CuAu-I ordered InGaAs2 in P-4m2, neutral Ga vacancy, 32-atom cell, from the pure elements
functional: DFT (PBE)
remark: doubtful: it includes the strain energy of another functional's geometry
formation energy E$_{f}$: 2.56 eV

intermetallic CoCuAl(110) surface in F-43m, no. 216, 5.8 Å film
functional: DFT (PBEsol)
average nearest-neighbor distance ⟨d$_{NN}$⟩: 2.327 angstrom
film thickness t from the outermost nuclear positions: 4.545 angstrom
min. internuclear distance: 2.233 angstrom

Mg$_{3}$BrCl$_{5}$, freestanding sheet
functional: PW91
conduction band minimum below the vacuum level: 2.40 eV

W$_{4}$S$_{5}$Se$_{3}$ in Cm, no. 8, freestanding sheet, 2 layers
functional: DFT-LDA
remark: doubtful
ionization potential (IP): 4.84 eV

BiCuSeO in P4/nmm
functional: DFT (PBE)
lattice constant a: 3.955 angstrom
c-axis length: 9.101 angstrom
lab value: a = 3.929, c = 8.929 Å (powder XRD)

NiGe, (001) film, about 12 Å thick, with Al for the outermost Ge
functional: DFT (PBEsol)
density of electronic states g(E) within roughly 0.2 eV on either side of the Fermi level: 0.326 states/eV per atom

intermetallic TiNbRu$_{2}$ in P4/mmm, no. 123, silver-for-titanium substitution (AgTi), under +1% of biaxial strain in the (001) plane, 25% Ag
functional: TPSS
remark: doubtful
density of electronic states g(E) within roughly 0.4 eV on either side of the Fermi level: 0.462 states/eV per atom

SnGe$_{2}$Si$_{5}$ in R3m, no. 160, neutral silicon interstitial (Si$_{\mathrm{i}}$), 32-atom cell, from the pure elements
functional: DFT-LDA
remark: doubtful: it includes the strain energy of another functional's geometry
formation energy E$_{f}$: 2.62 eV

MoTe$_{4}$Br in P-1, no. 2, freestanding sheet, 1 layer
functional: DFT (r2SCAN)
conduction band minimum below the vacuum level: 4.02 eV

barium copper arsenide (BaCu$_{2}$As$_{2}$) in I4/mmm, no. 139, (100) slab, 4.2 Å film
functional: rev-vdW-DF2
remark: doubtful: it includes the strain energy of another functional's geometry
specific surface energy: 0.86 J/m²

Y$_{2}$CSe in R-3m, no. 166
functional: MACE-MPA-0 (machine-learned potential)
cell volume per atom: 20.3 Å3/atom

NbMoN2 in P-6m2, neutral Nb vacancy, 36-atom cell
functional: DFT (PBEsol)
density of electronic states g(E) within roughly 0.4 eV on either side of the Fermi level: 0.432 states/eV per atom

cadmium fluoride (CdF$_{2}$), neutral vacant cadmium site (VCd) in a sheet, 36-atom cell, F-rich
functional: DFT (PBE)
formation energy E$_{f}$: 1.32 eV

ThB$_{2}$C in R-3m, no. 166
functional: DFT (r2SCAN)
lattice constant a: 6.700 angstrom
c-axis length: 11.49 angstrom
lab value: a = 6.7 Å

SnF2 in Fm-3m
functional: DFT (PBEsol)
cell volume per atom: 16.2 Å3/atom
lab value: SnF2 (P212121): volume = 18.11 Å³/atom (diffraction)

manganese rhenium sulfide (MnReS$_{4}$) in P-1, no. 2
functional: PBE+D3(BJ)
cell volume per atom: 16.8 Å3/atom

In$_{3}$Al$_{3}$Se$_{4}$S$_{2}$, freestanding sheet
functional: PBEsol+D3(BJ)
remark: doubtful: it includes the strain energy of another functional's geometry
E$_{f}$: -0.51 eV atom⁻¹

potassium niobium oxide (KNbO$_{3}$) in Amm2, no. 38, neutral vacant oxygen site (VO) (5-fold site), 30-atom cell
functional: DFT (PBEsol)
average outward movement of the atoms coordinating the defect site: 0.077 angstrom
largest atomic shift in the host crystal: 0.146 angstrom

potassium iron arsenide (KFe$_{2}$As$_{2}$) in I4/mmm, no. 139, (101) slab, 7.1 Å film
functional: DFT (PBEsol)
magnetization M: 0.63 μB/atom

1T-HfS2 in P-3m1, sheet, 1 layer
functional: DFT-LDA
ionization potential (IP): 6.53 eV

spinel CdCr2Se4 in Fd-3m
functional: DFT (r2SCAN)
lattice constant a: 10.81 angstrom
lab value: a = 10.755 Å (spinel)

WMo3 in Cmmm, (010) surface, 6.7 Å film
functional: DFT (PBE)
specific surface energy: 3.03 J/m²

Ga$_{2}$AlIn$_{2}$ScN$_{6}$ in Cm, no. 8, carbon-for-nitrogen substitution (CN) (next to 3 In and 1 Sc), 1 in 18
functional: r2SCAN+D3(BJ)
total spin magnetic moment of the cell: 1 μB
maximum spin magnetic moment on a single atom: 0.363 μB

GaAl3N4 in P3m1, (11-20) surface, 4.7 Å film
functional: PBE0@PBE
conduction band minimum below the vacuum level: 2.88 eV